DFT results

| crystal | space group | theory | remark | E_f [eV/atom] | experimental value |
|---|---|---|---|---|---|
| NdAlGe | I41md | r2SCAN0 | - | -0.87 | - |
| FeOCl | Pmmn | r2SCAN+D3 | - | -1.45 | formation enthalpy = -99.1 kcal/mol (298 K) |
| ilmenite sodium metabismuthate | R-3, no. 148 | DFT-HSE06 | - | -1.10 | - |
| cubic lanthanum sesquioxide | Ia-3, no. 206 | vdW-DF2 | - | -3.80 | La2O3 (P-3m1): formation enthalpy = -1797 kJ/mol |
| TlHgCl3 | Pnma, no. 62 | revPBE | it relaxed far from the starting structure | -0.78 | - |
| VAu2 | Cmcm, no. 63 | MACE-MPA-0 (a learned potential that was trained on PBE), at its own relaxed structure and not DFT's | in space group I4/mmm | 0.02 | - |
| barite-type strontium sulphate | - | PBE0 | - | -2.32 | formation enthalpy = -345.3 kcal/mol, or -2.496 eV/atom (celestite, 298 K) |
| CdIn2S4 (cadmium thioindate) | Fd-3m, no. 227 | r2SCAN+D4 | - | -0.83 | - |
| InF3 | R-3c | DFT-r2SCAN | - | -2.81 | formation enthalpy = -1189 kJ/mol, or -3.081 eV/atom |
| Ca4LaO(BO3)3 (lanthanum calcium oxoborate) | Cm, no. 8 | DFT (LDA) | - | -3.29 | - |
| Ba2YCu3O7 (yttrium barium cuprate) | Pmmm, no. 47 | revPBE+D3 | - | -1.77 | formation enthalpy = -2.12 eV/atom (solution calorimetry) |
| cubic silicon diphosphate | Pa-3, no. 205 | r2SCAN+D3 | - | -2.50 | - |
| tetragonal dimanganese boride | - | DFT-HSE06 | - | 0.18 | formation enthalpy = -91.6 kJ/mol (tetragonal, 298 K) |
| Ba3Zr2S7 | P42/mnm, no. 136 | r2SCAN+D4 | - | -2.21 | - |
| B2 HoRh | - | BEEF-vdW | - | -0.94 | formation enthalpy = -174 kJ/mol (298 K, high temperature calorimetry) |
| C15 NbCr2 | - | B3LYP | - | 0.52 | formation enthalpy = -20.9 kJ/mol (cubic, 298 K) |